Calculated properties

Sc2Se3 in R-3c by hybrid DFT (HSE06) -> theoretical lowest direct bandgap 2.12 eV, theoretical SOC-corrected band gap 1.87 eV; vs expt.: Sc2Se3 (Fddd): band gap = 2.13 eV
Nb2PdS4 in R-3m by r2SCAN+rVV10 (remark: the magnetic order is undecided) -> maximum atomic magnetic moment μ_max 0.16 μ_B, saturation magnetization 0.01 T, absolute DOS spin polarization at EF 7 %, energetic preference for ferromagnetism over the lowest-lying alternative ordering 0.0 meV per magnetic atom
NH4Cu2Mg2Br7 in Pc by HSEsol -> theoretical band gap Eg 3.53 eV
Mg2SnIrSbO8 in C2 by hybrid DFT (HSE06) -> theoretical band gap Eg 2.75 eV
Mg4CdZnTe2Se4 in P2_1 by the study of doping limits (r2SCAN+rVV10, against HSE06's band edges) -> lowest Fermi level attainable by p-type doping, referenced to the VBM -0.44 eV, upper limit of the Fermi level under n-type doping, measured down from the CBM 0.11 eV, larger of the n-type and p-type doping limits 0.11 eV
Mg9W12(OH)2S24Br16 in P3, P dopant on a S site by the study of a defect (r2SCAN+rVV10, against HSE06's band edges) -> formation energy of the defect with the Fermi level at mid-gap, under growth conditions that favour it 2.75 eV, acceptor-related emission peak energy 1.64 eV
Li2MoO4 in Fd-3m by r2SCAN+U+rVV10 -> total magnetic moment per atom 0.00 Bohr magnetons per atom
Zr2Co2Ga3Al7 in Cmm2 by DFT (r2SCAN) -> bulk modulus K 121 GPa
La2(CO3)3 in R-3c by hybrid DFT (HSE06) -> formation energy per atom -2.34 eV/atom; vs expt.: La2(CO3)3 (phase not stated): formation enthalpy = -750.9 kcal/mol, or -2.326 eV/atom (298 K)
Ca4GeSi in Pmc2_1 by DFT (r2SCAN) -> volumetric mass density 2.61 g/cm3, energy relative to the most stable decomposition products 0 meV per atom, E_coh 3.45 eV/atom
VO in Pmmn by DFT (r2SCAN) -> volumetric mass density 5.71 g/cm3, energy relative to the most stable decomposition products 34 meV per atom, E_coh 5.97 eV/atom; vs expt.: VO (cubic, Fm-3m): cohesive energy = 6.1555 eV per atom (0 K); VO (rock salt, Fm-3m): density = 5.55 g/cm³ (298.15 K, highly defective lattice, about 15% below X-ray density, pyknometry)
Au5Bi2Sb4 (10-10) surface in P-3m1 by r2SCAN+D4 -> WF 4.38 eV
CuSc3O6 in Ibca by DFT (r2SCAN) -> volumetric mass density 4.23 g/cm3, energy relative to the most stable decomposition products 72 meV per atom, E_coh 6.28 eV/atom
K2AgTaTe2Se2 in Fdd2 by r2SCAN+rVV10 -> formation energy per atom -0.86 eV/atom
SnAs2O7 in C2 by evGW0 from r2SCAN -> lowest direct quasiparticle bandgap at the evGW₀ level 5.81 eV
MgZn3O4 in P6_3mc by DFT (r2SCAN) -> modulus of rigidity (G) 44 GPa, Young's modulus 119 GPa
CsGaC9SbTe in Cm by r2SCAN+rVV10 -> V/N 19.0 Å3/atom
YAlO3 in Pnma, start: r²SCAN by GW (G0W0 from r2SCAN) -> theoretical band gap Eg 8.37 eV
Tl2CdO2 in P6_3mc by DD-r2SCANH with spin-orbit coupling -> theoretical band gap Eg 1.40 eV
La5Os2Si2Sb2O3Br in P4/nmm by r2SCAN+rVV10 -> surface energy weighted by Wulff facet area fractions 0.61 J/m^2, percentage area of the main crystallographic form in the equilibrium habit 70 %, degree of flatness of the equilibrium particle shape 4.76, crystal elongation from the Wulff construction 1, particle sphericity from the Wulff construction 0.64, 5 nm particle formation energy -1.946 eV/atom
beta-Al2TiO5 in Cmcm by hybrid DFT (HSE06) -> theoretical lowest direct bandgap 5.01 eV
SrLaMgTaO6 in P21 by a hybrid's calculation of manganese's light (HSE06 ΔSCF on r2SCAN+U's structure, scaled to measurement) -> Mn²⁺ emission energy 1.51 eV
Ba2WO5 in Pnma by hybrid DFT (HSE06) -> theoretical band gap Eg 4.27 eV; vs expt.: band gap = 3.9 eV (powder, UV-vis diffuse reflectance)
Ac4SbSi2O8Br (100) surface in P2_1/m by r2SCAN+rVV10 -> ionization potential (semilocal DFT) 3.89 eV, electron affinity (semilocal DFT) 1.36 eV